Simulation summary

- Zr2CO (space group R-3m): LDA V/N 12.0 Å^3/atom
- SbVSe4 (space group P-6m2), +0.5% strain applied along the [11-20] axis: PBE+D3(BJ) V/N 22.3 Å^3/atom
- β-PtTi: PBEsol V/N 15.5 Å^3/atom; vs expt.: volume 16.26 Å³/atom (diffraction)
- HfCo4Cd8 (space group I4/mmm): PBE V/N 18.0 Å^3/atom
- Hf4SnGeSi2O16 (space group P-4m2), +0.75% (001) biaxial strain: PET-OMat-S+D3(BJ) (machine-learned potential) V/N 11.7 Å^3/atom
- Na2PtH4 (space group I4/mmm): PBEsol V/N 12.8 Å^3/atom; vs expt.: volume 13.49 Å³/atom (diffraction)
- LiAg3Ir2O6 (space group C2/m), -3% strain applied along the [010] axis: PBE V/N 12.9 Å^3/atom; vs expt.: unstrained LiAg3Ir2O6 (C2/m): volume 12.60 Å³/atom (298 K, diffraction)
- manganese telluride (space group Fm-3m): PBEsol V/N 23.5 Å^3/atom; vs expt.: MnTe (P63/mmc): volume 25.70 Å³/atom (300 K, diffraction)
- KCdSb (space group P4/nmm), -3% (001) biaxial strain: LDA V/N 28.5 Å^3/atom
- PbBi (space group P4/mmm): PBEsol V/N 30.4 Å^3/atom
- IrCuAl (space group C2/m): r²SCAN V/N 13.2 Å^3/atom
- ZrHfO4 (space group Pmc21): PBEsol V/N 20.8 Å^3/atom
- Cd2SSe (space group Cm): PBEsol V/N 26.5 Å^3/atom
- WMoSe2Te2 (space group Pm): PBE+D3(BJ) V/N 22.2 Å^3/atom
- MoCo3 (space group Pm-3m): PBEsol V/N 11.1 Å^3/atom; vs expt.: MoCo3 (P63/mmc): volume 11.69 Å³/atom (diffraction)
- NaSr2CBr (space group P4mm): PBE V/N 30.9 Å^3/atom
- Rb2FBr (space group P4/mbm), at 2 GPa: PBE V/N 28.8 Å^3/atom
- Ga2BAl3N6 (space group P31m), +2% (0001) biaxial strain: PET-OMAD-S (machine-learned potential) V/N 10.1 Å^3/atom
- SrSnO2 (space group P21/m): LDA V/N 18.6 Å^3/atom
- MgZn2Te3 (space group P3m1), -1.6% (11-20) biaxial strain: r²SCAN V/N 29.7 Å^3/atom
- indium monotelluride (space group Pnnm): PBEsol V/N 29.0 Å^3/atom; vs expt.: InTe (Fm-3m): volume 29.22 Å³/atom (diffraction)
- Rb2SeBr6 (space group Fm-3m): PET-OMat-S (machine-learned potential) V/N 35.9 Å^3/atom
- Se (space group P3121), +1% uniaxial strain along [0001]: r²SCAN+D3(BJ) (remark: doubtful: it relaxed to a cell whose proportions differ from the given one's by over 8%) V/N 27.0 Å^3/atom; vs expt.: unstrained Se (P3221): volume 27.10 Å³/atom (diffraction)
- BiTaO4 (space group Cmmm): MACE-MPA-0+D3(BJ) (machine-learned potential) V/N 14.3 Å^3/atom; vs expt.: BiTaO4 (Pnna): volume 13.72 Å³/atom (diffraction)
- AgCuCl2 (space group P3m1), at p = 2 GPa: PET-OMAD-S (machine-learned potential) V/N 20.3 Å^3/atom
- Mg5ZnO6 (space group R3): LDA V/N 11.5 Å^3/atom
- Al2Mo (space group P-3m1): RPBE V/N 15.5 Å^3/atom
- ScCu2GaO4 (space group P-3m1), +3% (0001) biaxial strain: MACE-MPA-0 (machine-learned potential) V/N 13.0 Å^3/atom
- Mg2AgPt (space group Fm-3m), at 8 GPa: LDA V/N 14.8 Å^3/atom
- Cd3ZnS4 (space group Pm), +0.5% (001) biaxial strain: Stillinger-Weber (force field) V/N 23.6 Å^3/atom
- galaxite (manganese aluminate), -0.8% (001) biaxial strain: SevenNet-0 (machine-learned potential) V/N 10.2 Å^3/atom
- Mo2Rh2Cu (space group I4mm): RPBE V/N 14.6 Å^3/atom